DFT results

We ran GGA-PBEsol on orthorhombic ordered Ge0.5Sn0.5O2 (Cmmm) and found that its atomic volume is 10.8 Å³/atom.
When MgZn2CdO4 (Pm) is calculated with GGA-PBEsol, the atomic volume is 12.9 Å³/atom.
When IrCuAl3 (P3m1) is calculated with SevenNet-l3i5 (machine-learned potential), the atomic volume is 15.4 Å³/atom.
When trigonal ordered Cd0.5Zn0.5S (P3m1) is calculated with PET-OMat-S+D3(BJ) (machine-learned potential), the atomic volume is 22.2 Å³/atom.
We ran SevenNet-l3i5 (machine-learned potential) on tetragonal ordered PbTe0.5S0.5 (P4/mmm) and found that its atomic volume is 31.5 Å³/atom.
Measurements on AgAlO2 (P63/mmc) find a volume of 11.09 Å³/atom (diffraction). When 2H-AgAlO2 is calculated with MACE-MPA-0 (machine-learned potential), the atomic volume is 11.5 Å³/atom.
We ran MACE-MPA-0+D3(BJ) (machine-learned potential) on Li2SbNbO6 (R-3) and found that its atomic volume is 10.7 Å³/atom.
We ran MACE-MPA-0+D3(BJ) (machine-learned potential) on orthorhombic ordered Cd0.5Zn0.5Te0.75Se0.25 (Fmm2) and found that its atomic volume is 30.1 Å³/atom.
When Fe2Co3 (I4/mmm) is calculated with GGA-PBE, the atomic volume is 11.4 Å³/atom.
When monoclinic TiTaNbAl9 (Cm) is calculated with DFT-LDA, the atomic volume is 15.3 Å³/atom.
When trigonal Cd3Hg3S3Te2Se (P31m) is calculated with Stillinger-Weber (force field), the atomic volume is 28.1 Å³/atom.
When tetragonal CrCo (P4/mmm) is calculated with GGA-PBEsol, the atomic volume is 10.4 Å³/atom.
We ran rev-vdW-DF2 on monoclinic WAsBr (Pm) and found that its atomic volume is 21.3 Å³/atom.
Measurements on CsI (Pm-3m) find a volume of 47.62 Å³/atom (diffraction). We ran GGA-PBEsol on cubic CsI (Fm-3m) and found that its atomic volume is 55.8 Å³/atom.
We ran vdW-DF-cx on rhombohedral GeSb2Se4 (R3m) and found that its atomic volume is 25.3 Å³/atom.
When tetragonal NaLaHfSnO6 (I-4) is calculated with r2SCAN meta-GGA, the atomic volume is 13.0 Å³/atom.
We ran GGA-PBE on orthorhombic ordered Sn0.5Si0.5HfO4 (Imm2) and found that its atomic volume is 11.6 Å³/atom.
In experiments on RbGeCl3 (P21/m), the volume is 30.86 Å³/atom (diffraction). When monoclinic RbGeCl3 (P21/m) is calculated with PET-OMAD-S (machine-learned potential), the atomic volume is 30.2 Å³/atom.
We ran DFT-LDA on orthorhombic In2AlP2Sb (Imm2) and found that its atomic volume is 25.8 Å³/atom.
When Tl2O (R-3m) is measured, the volume is 22.51 Å³/atom (diffraction). When rhombohedral Tl2O (R-3m) is calculated with PBE+D3(BJ), the atomic volume is 23.1 Å³/atom.
As measured, CuNbO3 (C2/m) has a volume of 13.54 Å³/atom (diffraction). When CuNbO3 (R-3c) is calculated with GGA-PBEsol, the atomic volume is 10.9 Å³/atom.
When AgCuAl2 (R3m) is calculated with EAM (force field), the atomic volume is 15.7 Å³/atom.
We ran SevenNet-l3i5 (machine-learned potential) on tetragonal MgHfAs2 (I-42d) and found that its atomic volume is 28.1 Å³/atom.
When trigonal ordered GaTe0.25Se0.375S0.375 (P3m1) is calculated with PBE+D3(BJ), the atomic volume is 24.7 Å³/atom.
We ran GGA-PBE on monoclinic ordered In0.5Ga0.25Al0.25Sb0.75As0.25 (Cm) and found that its atomic volume is 31.5 Å³/atom.
We ran PET-MAD-S 1.6 (machine-learned potential) on tetragonal SnPbF4 (P4/mmm) and found that its atomic volume is 16.8 Å³/atom.
In experiments on Au (Fm-3m), the volume is 16.88 Å³/atom (293 K, diffraction). When cubic Au (Im-3m) is calculated with PET-OMat-S (machine-learned potential), the atomic volume is 18.0 Å³/atom.
When Ti3CN2 (P21/m) is calculated with GGA-PBE, the atomic volume is 9.8 Å³/atom.
When GeSi2C2Sn (P3m1) is calculated with PBE+D3, the atomic volume is 15.7 Å³/atom.
We ran GGA-PBEsol on orthorhombic ordered LiTa0.5Nb0.5O3 (Amm2) and found that its atomic volume is 13.9 Å³/atom.
We ran PET-MAD-S 1.6 (machine-learned potential) on Ti2VC2N (I4mm) and found that its atomic volume is 9.6 Å³/atom.
When InAlAsSb (Pmm2) is calculated with GGA-PBEsol, the atomic volume is 28.4 Å³/atom.